Computed values

DFT (PBE) run on theta-Al2O3, +4.5% biaxial strain in (001), no Poisson relaxation finished: average in-plane stress (tensile positive) = 17.06 GPa, hole effective mass (harmonic mean over directions) = 5.715 m_0
r2SCAN meta-GGA run on monoclinic ordered Hf0.5Zr0.25Ti0.25O2 in #10 finished: electron band mass = 1.64 m_0
DFT (PBE) run on θ-CuGa2 in P4/mmm, +0.5% uniaxial strain along [110] finished: DOS near EF (about ±0.2 eV) = 0.272 states/eV per atom, average Fermi velocity = 10.96 10⁵ m/s, strain-induced change in total energy = 0.140 meV per atom, uniaxial stress (+ tensile, − compressive) = 0.567 GPa
HSE06@PBE run on orthorhombic CsYCdSe3 in #63, ε_biax = -1% in the (010) plane finished: computed band gap = 2.93 eV [observed: CsYCdSe3 (Cmcm): optical gap 2.54 eV (for light along the 11.1 Å axis, at an unstated temperature, by optical absorption, on a single crystal)]
DFT (PBEsol) run on HfSiO4 in P-3m1, at 0.5 GPa finished: electron band mass = 0.94 m_0
r2SCAN meta-GGA run on Sr2HgB2O6 in R-3m, -3% biaxial strain in the (0001) plane, other dimensions held (remark: doubtful) finished: hole effective mass (harmonic mean over directions) = 1.259 m_0
WC run on Ba3HfTi2O9 in Pmm2, +0.8% biaxial strain in the (001) plane (remark: doubtful) finished: hole effective mass (harmonic mean over directions) = 1.216 m_0
GFN1-xTB (tight binding) run on NbMoS4 in P-6m2, +3% biaxial strain in the (0001) plane, other dimensions held (remark: without LO-TO splitting) finished: top zone-centre optical mode = 382 cm^-1
DFT (PBEsol) run on hexagonal WSeO6 in #191 (remark: doubtful: it includes the strain energy of another functional's geometry) finished: formation energy from the elements = -1.11 eV atom⁻¹
SevenNet-l3i5+D3(BJ) (machine-learned potential) run on monoclinic SbVBr8 in #3 finished: volume per atom = 30.6 Å^3/atom
DFT (PBE) run on orthorhombic PtNiSi2 in #31, uniaxial strain ε = -3% along [010] finished: maximum distance from Ni to its first-shell neighbors = 2.868 Å, average transverse strain = 1.060 %
DFT (PBE) run on InAlSb2 in P3m1 finished: ρ = 4.820 g cm⁻³, mean distance to the closest neighbouring atom = 2.743 Å, unit-cell edge length a = 4.531 Å, lattice constant c = 7.466 Å, mean bond length between the Sb site and its 4 nearest neighbours = 2.785 Å
DFT (PBE) run on rhombohedral Mg6ZnO7 in #166, +1.6% uniaxial deformation along [0001], cell otherwise fixed finished: electron band mass = 0.41 m_0
PET-OMAD-S+D3(BJ) (machine-learned potential) run on orthorhombic Cd2SbNbAs4 in #25 finished: formation energy from the elements = 0.21 eV atom⁻¹
DFT-LDA run on monoclinic In3Al3PAs5 in #8, uniaxial strain ε = -3% along [001] finished: electron band mass = 0.06 m_0
DFT (PBEsol) run on ordered Hf0.4Zr0.2Ti0.4S2, 2D form, uniaxially strained in-plane by -1%, normal to a shortest lattice vector finished: hole effective mass (harmonic mean over directions) = 0.187 m_0, strain-induced change in total energy = 1.060 meV per atom, σ2D (uniaxial, tensile positive) = -0.809 N/m
GLLB-SC run on ordered MoS1.5Te0.25Se0.25, 2D form, biaxially strained in plane by +1.5% finished: computed Eg (direct) = 2.060 eV
DFT (PBE) run on trigonal Sb2GaP2As in #156 finished: DOS near EF (about ±0.2 eV) = 0.200 states/eV per atom
PET-OMat-S (machine-learned potential) run on monoclinic CoNi2GeSi2 in #6, ε_biax = -1.5% in the (001) plane finished: strain-induced change in total energy = 3.242 meV per atom, average in-plane stress (tensile positive) = -2.936 GPa
DFT (PBE) run on AsSbSTe2, 2D form finished: lowest zone-center optical phonon frequency (negative if imaginary) = -68.49 cm^-1
TPSS run on hexagonal ZrSiC2 in #186 finished: computed Eg (direct) = 0.693 eV
B3LYP run on SrAl2ZrO6 in R32 finished: computed Eg (direct) = 5.401 eV
HSE06 hybrid DFT run on SnGeRhVTe6, 2D form, biaxially strained in plane by +1.2% finished: computed band gap = 1.09 eV
MACE-MPA-0 (machine-learned potential) run on trigonal InAl5N5As in #156 finished: elastic stiffness c44 = 36.89 GPa